[GGA-PBEsol] Co5PtFeMn in Pmmm, -3.6% uniaxial strain along [001], other dimensions held: maximum atom-resolved spin moment = 2.473 Bohr magnetons, uniaxial stress σ (positive in tension) = -13.48 GPa
[revTPSS] LuLaTe6 in Amm2: D(E) averaged from about 0.2 eV below to about 0.2 eV above E_F = 0.232 states/eV per atom
[GGA-PBE] Al7CoTi4 in Imm2, -3% biaxial strain in the (001) plane: unit-cell parameter a = 3.769 Å, b-axis length = 3.797 Å, cell parameter along the c axis = 24.73 Å, density ρ = 4.124 g/cm3, average nearest-neighbor distance = 2.678 Å, shortest Ti–neighbor distance in the first coordination shell = 2.675 Å
[GGA-PBE] HfGeSi2O8 in R3m: formation enthalpy = -2.60 eV per atom
[EAM (force field)] ordered W0.5Mo0.5Co3 in P-6m2, +2% uniaxial strain along [11-20]: elastic strain energy = -48.30 meV/atom, uniaxial stress σ (positive in tension) = -9.059 GPa
[GLLB-SC] Ge2STe in Cm, -2% biaxial strain in the (001) plane: electron effective mass = 0.28 m_e
[GGA-PBE] ordered Hf0.5Zr0.5N in P-6m2: D(E) averaged from about 0.2 eV below to about 0.2 eV above E_F = 0.260 states/eV per atom
[GGA-PBEsol] cubic SnRb2Br6, +3% biaxial strain in the (110) plane, other dimensions held (remark: doubtful): average high-frequency dielectric constant = 3.407, directionally averaged long-wavelength refractive index = 1.846
[PBE+D3(BJ)] AlCl3 in C2/m, -0.75% biaxial strain in the (001) plane: unit-cell parameter a = 5.891 Å, b-axis length = 10.20 Å, cell parameter along the c axis = 6.184 Å, density ρ = 2.507 g/cm3, average nearest-neighbor distance = 2.324 Å, shortest Cl–neighbor distance in the first coordination shell = 2.324 Å [measured: AlCl3 (C2/m): a = 5.914, b = 10.234, c = 6.148 Å (diffraction structure refinement, on the paper's own axes); unstrained AlCl3 (C2/m): density = 2.48 g/cm³ (298 K)]
[PET-MAD-S 1.6 (machine-learned potential)] W3TaCN3 in P3m1: compression modulus = 307 GPa
[PBE0] VTiHf2O8 in Cm: maximum atom-resolved spin moment = 0.748 Bohr magnetons
[GGA-PBEsol] GaAl3Ta2Sc2Si4 in C2, -2% biaxial strain in the (001) plane: D(E) averaged from about 0.4 eV below to about 0.4 eV above E_F = 0.651 states/eV per atom
[GGA-PBE] LaRu3Si2 in P6/mmm, at 12 GPa: cell volume per atom = 15.9 A^3/atom [measured: LaRu3Si2 (P63/m) at ambient pressure: volume = 16.55 Å³/atom (diffraction)]
[PBE+U] PbBaGe2O6 in P4/mmm (remark: doubtful): D(E) averaged from about 0.2 eV below to about 0.2 eV above E_F = 0.032 states/eV per atom
[rev-vdW-DF2] SnGe3Te4 in Pm, -2% biaxial strain in the (001) plane: elastic strain energy = 6.012 meV/atom, ⟨σ_∥⟩ (tension positive) = -1.627 GPa
[PET-OMat-S (machine-learned potential)] Ba2AsSbS6 in Fm-3m: frequency of the lowest Γ-point optical mode (negative values denote imaginary frequencies) = -148.5 cm^-1